Simulation summary

With HSE, we obtain for α-VBiPbO5 (at 2.5 GPa) a calculated E_g of 3.75 eV.

With BLYP, we obtain for tetragonal hafnium silicate (HfSiO4) in I41/amd a calculated E_g of 5.05 eV. In experiments on HfSiO4 (amorphous), the band gap is 6.0 eV.

With PBEsol+D3(BJ), we obtain for tetragonal Bi2Ba5OS in P4/mmm a calculated E_g of 0.43 eV.

Calculations on As3AlN3P in P3m1 with r2SCAN+rVV10 yield a calculated E_g of 0.00 eV.

Calculations on Al2AsSb in P3m1 (+1% biaxial strain in the (0001) plane) with HSE yield a calculated E_g of 0.89 eV.

Calculations on trigonal Sn2Ag2Sr3P4 in P-3m1 with optB88-vdW yield a calculated E_g of 0.00 eV.

Calculations on monoclinic AlHg2CuTe4 in Cm with HSE yield a calculated E_g of 0.77 eV.

With HISS+SOC, we obtain for rhombohedral Zn4CdSe2Te3 in R3m (+1% uniaxial strain along [1-100]) a calculated E_g of 1.16 eV.

Calculations on Ti2IrRh in Fm-3m with rMS-RPBEl yield a calculated E_g of 0.00 eV.

With r²SCAN, we obtain for chalcopyrite magnesium silicon nitride a calculated E_g of 4.05 eV. As measured, MgSiN2 (wurtzite-type superstructure, orthorhombic, Pna21) has a band gap of 5.6 eV (powder, X-ray absorption and emission spectroscopy).

With M06-SX, we obtain for ilmenite lithium niobate (+2% biaxial strain in the (11-20) plane, other dimensions held) a calculated E_g of 6.19 eV. Experimentally, LiNbO3 (R3c) has an optical gap of 3.9 eV (single crystal, 298 K, approximate, absorption edge near 320 nm, undoped, unreduced).

With WC, we obtain for SiSn in P-6m2 (remark: doubtful: the gap is so narrow that the bands may be crossed or inverted) a calculated E_g of 0.04 eV.

With PBEsol+SOC, we obtain for Rb2HfBr4I2 in C2/m (on the lattice of Rb2TiBr4I2) a calculated E_g of 2.29 eV.

Calculations on BaHBrCl in Pm (-1% biaxial strain in the (001) plane) with r2SCAN+D4 yield a calculated E_g of 5.58 eV.

Calculations on monoclinic Lu2SrBaSe6 in Cm (on the lattice of BaSrSc2Se6) with HSE12+SOC yield a calculated E_g of 2.96 eV.

With HSE, we obtain for orthorhombic AlGa2ScN4 in Cmmm (+3% biaxial strain in the (010) plane, other dimensions held) a calculated E_g of 1.35 eV.

Calculations on cubic Ti7Ge in Pm-3 with HSE yield a calculated E_g of 0.00 eV.

Calculations on monoclinic InNaTe2 in C2 with GGA-PBEsol yield a calculated E_g of 0.64 eV.

Calculations on tetragonal SnAg2MgSe4 in I-42m with HSEsol yield a calculated E_g of 0.92 eV.

With MN15-L, we obtain for trigonal WV in P-3m1 (3 + 3 superlattice) a calculated E_g of 0.00 eV.

With WC, we obtain for MgCd2STe2 in C2 a calculated E_g of 0.34 eV.

Calculations on orthorhombic Bi2Ca4SrO2 in Pmm2 with GGA-PBEsol yield a calculated E_g of 0.44 eV.

With GFN1-xTB (tight binding), we obtain for rhombohedral SiGe in R3 a calculated E_g of 0.00 eV. Experimentally, Si0.5Ge0.5 (alloy, amorphous) has an optical gap of 1.43 eV (film, hydrogenated a-Si,Ge:H, about 50 at.% Ge, magnetron sputtered, Tauc plot).

Calculations on orthorhombic NiSc3 in Immm with HSE yield a calculated E_g of 0.00 eV.